Simulation summary

trigonal Hf3ZrS4Se4 (P3m1), under biaxial strain of +1.6% in the (0001) plane | PBE+D3(BJ) | mean atomic volume 23.5 Å3/atom
orthorhombic InB5N5P (Amm2) | GFN1-xTB (tight binding) (remark: doubtful: it relaxed to a cell whose proportions differ from the given one's by over 8%) | mean atomic volume 10.4 Å3/atom
cubic Sc6Y2CN (Fm-3m) | r2SCAN meta-GGA | mean atomic volume 20.6 Å3/atom
monoclinic MnFeCoNi intermetallic (P2/m) | MACE-MPA-0 (machine-learned potential) | mean atomic volume 11.2 Å3/atom
CaCu5-type YCu5, under biaxial strain of -1% in the (0001) plane | PET-OMat-S (machine-learned potential) | mean atomic volume 14.7 Å3/atom [expt.: unstrained YCu5 (P6/mmm): volume = 14.81 Å³/atom (diffraction)]
AlBN2 (Cm), -1% biaxial strain in the (001) plane | GGA-PBE | mean atomic volume 8.7 Å3/atom
hexagonal TiMoN2 (titanium molybdenum nitride) (P-6) | r2SCAN meta-GGA | mean atomic volume 10.5 Å3/atom
NbOS (Cmmm), at 3 GPa | GGA-PBE | mean atomic volume 15.4 Å3/atom
LaAgAl3 (I4mm) | SevenNet-0 (machine-learned potential) | mean atomic volume 21.3 Å3/atom
TiSn2SiO8 (P3m1), at 3 GPa | PET-MAD-S 1.6+D3(BJ) (machine-learned potential) | mean atomic volume 23.5 Å3/atom
monoclinic Cr2VAs2I2 (C2/m) | MACE-MPA-0 (machine-learned potential) | mean atomic volume 24.3 Å3/atom
VOsC2 (Pnma) | GGA-PBE | mean atomic volume 10.2 Å3/atom
cubic MnN2O6 (Pa-3) | SevenNet-l3i5 (machine-learned potential) | mean atomic volume 13.3 Å3/atom [expt.: volume = 11.85 Å³/atom (diffraction)]
cubic BaTiO3 (Pm-3m) | AM05 | mean atomic volume 12.7 Å3/atom [expt.: volume = 13.14 Å³/atom (298 K, diffraction)]
tetragonal MgGaCH (P4/mmm) | GGA-PBEsol | mean atomic volume 10.5 Å3/atom
BiCuSeO (P4/nmm), at 16 GPa | GGA-PBE | mean atomic volume 15.3 Å3/atom